First-principles data

BaSrTl2I6 (space group R3, no. 146), uniaxial strain ∥ [0001]: +3% | r²SCAN | lattice parameter a 8.650 Å | c 23.43 Å | D_calc 4.577 g/cm^3 | avg. NN distance rNN 3.360 Å | shortest Tl–X distance (X in the first shell) 3.502 Å | longest Tl–neighbour distance in the first coordination sphere 3.556 Å
Nb3SnO6 (space group P6_322, no. 182) | r²SCAN | lattice parameter a 5.091 Å | c 12.56 Å | D_calc 5.812 g/cm^3 | avg. NN distance rNN 2.138 Å
W3CrB4 (space group Imm2), -0.75% uniaxial strain along [100] | r²SCAN | lattice parameter a 3.054 Å | b-axis lattice constant 3.096 Å | c 16.67 Å | D_calc 13.63 g/cm^3 | avg. NN distance rNN 2.060 Å | shortest W–X distance (X in the first shell) 2.277 Å
Sc2SeTe2 (space group R3m) | r2SCAN+rVV10 | lattice parameter a 4.030 Å | c 59.64 Å | D_calc 5.037 g/cm^3 | avg. NN distance rNN 2.811 Å | shortest Se–X distance (X in the first shell) 2.631 Å | longest Se–neighbour distance in the first coordination sphere 2.882 Å
Pd5SnTe2 (space group I4/mmm, no. 139), biaxial ε∥ = +1%, (001) plane | r2SCAN+D3(BJ) | lattice parameter a 4.052 Å | c 19.30 Å | D_calc 9.496 g/cm^3 | avg. NN distance rNN 2.685 Å | shortest Sn–X distance (X in the first shell) 2.810 Å | longest Sn–neighbour distance in the first coordination sphere 2.865 Å
Y6Ru4ZnCd (space group P4/mmm, no. 123), at 3 gigapascals | r²SCAN | lattice parameter a 3.405 Å | c 42.44 Å | D_calc 7.528 g/cm^3 | avg. NN distance rNN 2.940 Å | shortest Ru–X distance (X in the first shell) 2.880 Å | longest Ru–neighbour distance in the first coordination sphere 2.963 Å
PdIn5 (space group P4/mmm, no. 123), uniaxial strain ∥ [110]: +0.75% | r²SCAN | lattice parameter a 4.628 Å | c 7.052 Å | D_calc 7.481 g/cm^3 | avg. NN distance rNN 2.831 Å | shortest In–X distance (X in the first shell) 2.789 Å | longest In–neighbour distance in the first coordination sphere 3.288 Å
Y2Ni6AlTl3 (space group C2/m), +3% biaxial strain in the (100) plane | r²SCAN | lattice parameter a 10.04 Å | b-axis lattice constant 8.612 Å | c 5.804 Å | D_calc 9.290 g/cm^3 | avg. NN distance rNN 2.539 Å | shortest Tl–X distance (X in the first shell) 2.545 Å
Cu6BiSbSe8 (space group Amm2, no. 38), biaxial ε∥ = +1.2%, (001) plane | r²SCAN | lattice parameter a 8.238 Å | b-axis lattice constant 8.151 Å | c 11.10 Å | D_calc 5.989 g/cm^3 | avg. NN distance rNN 2.432 Å | shortest Sb–X distance (X in the first shell) 2.663 Å
MgCdZn4S6 (space group Cm, no. 8) | HSE | lattice parameter a 6.794 Å | b-axis lattice constant 11.77 Å | c 6.385 Å | D_calc 3.842 g/cm^3 | avg. NN distance rNN 2.375 Å | β (conventional cell) 90.04 deg
YAuOS (space group Cmme, no. 67), biaxial ε∥ = -1%, (001) plane | HSE | lattice parameter a 5.519 Å | b-axis lattice constant 5.549 Å | c 9.118 Å | D_calc 7.943 g/cm^3 | avg. NN distance rNN 2.317 Å | shortest Y–X distance (X in the first shell) 2.240 Å
Rh3ReAs4 (space group Pm, no. 6), biaxial ε∥ = -1%, (001) plane | r²SCAN | lattice parameter a 5.628 Å | b-axis lattice constant 3.492 Å | c 6.321 Å | D_calc 10.62 g/cm^3 | avg. NN distance rNN 2.441 Å | shortest Rh–X distance (X in the first shell) 2.448 Å
FeAu8 (space group I4/mmm, no. 139) | GGA-PBEsol | lattice parameter a 8.688 Å | c 3.945 Å | D_calc 18.19 g/cm^3 | avg. NN distance rNN 2.811 Å
Ti5TaSb2 (space group P-4m2, no. 115) | r²SCAN | lattice parameter a 5.203 Å | c 5.246 Å | D_calc 7.760 g/cm^3 | avg. NN distance rNN 2.672 Å | shortest Ti–X distance (X in the first shell) 2.585 Å | longest Ti–neighbour distance in the first coordination sphere 3.298 Å
La4PdO7 (space group C2/m, no. 12), uniaxial strain ∥ [001]: +0.5% | HSE | lattice parameter a 13.36 Å | b-axis lattice constant 4.042 Å | c 9.397 Å | D_calc 6.951 g/cm^3 | avg. NN distance rNN 2.231 Å | shortest Pd–X distance (X in the first shell) 2.021 Å [experiment: La4PdO7 (C2/m): a = 13.469, b = 4.026, c = 9.448 Å (diffraction, on the paper's own axes)]
Ti6C3N2 (space group C2/m, no. 12), biaxial ε∥ = -1%, (010) plane | r²SCAN | lattice parameter a 5.230 Å | b-axis lattice constant 9.165 Å | c 5.192 Å | D_calc 4.976 g/cm^3 | avg. NN distance rNN 2.055 Å | shortest C–X distance (X in the first shell) 2.022 Å
CuInI4 (space group C2/m, no. 12), at 4 gigapascals | r2SCAN+D3(BJ) | lattice parameter a 12.97 Å | b-axis lattice constant 4.008 Å | c 6.886 Å | D_calc 6.469 g/cm^3 | avg. NN distance rNN 2.803 Å | shortest Cu–X distance (X in the first shell) 2.793 Å
Cd7S3Te4 (space group R3m, no. 160) | r²SCAN | lattice parameter a 4.435 Å | c 76.19 Å | D_calc 5.350 g/cm^3 | avg. NN distance rNN 2.665 Å
Ti4ZnRh (space group P4/nmm, no. 129), at 16 gigapascals | r²SCAN | lattice parameter a 2.973 Å | c 19.42 Å | D_calc 6.960 g/cm^3 | avg. NN distance rNN 2.629 Å | shortest Rh–X distance (X in the first shell) 2.613 Å | longest Rh–neighbour distance in the first coordination sphere 2.615 Å
InGeP (space group R3m) | GGA-PBEsol | lattice parameter a 3.580 Å | c 17.87 Å | D_calc 5.488 g/cm^3 | avg. NN distance rNN 2.620 Å
SnReSe4 (space group C2/m, no. 12) | r2SCAN+rVV10 | lattice parameter a 13.44 Å | b-axis lattice constant 3.726 Å | c 6.649 Å | D_calc 7.088 g/cm^3 | avg. NN distance rNN 2.572 Å | β (conventional cell) 119.2 deg
AgSbSe (space group Pnma, no. 62), uniaxial strain ∥ [001]: -1.6% | HSE | lattice parameter a 13.02 Å | b-axis lattice constant 4.354 Å | c 6.276 Å | D_calc 5.760 g/cm^3 | avg. NN distance rNN 2.583 Å | shortest Sb–X distance (X in the first shell) 2.550 Å
BaPdS2 (space group Cmcm), -2% biaxial strain in the (001) plane | HSE | lattice parameter a 6.687 Å | b-axis lattice constant 10.42 Å | c 5.770 Å | D_calc 5.086 g/cm^3 | avg. NN distance rNN 2.538 Å | shortest Ba–X distance (X in the first shell) 3.094 Å
Cd3HgSe2Te2 (space group Amm2, no. 38) | HSE | lattice parameter a 4.505 Å | b-axis lattice constant 9.003 Å | c 12.69 Å | D_calc 6.136 g/cm^3 | avg. NN distance rNN 2.721 Å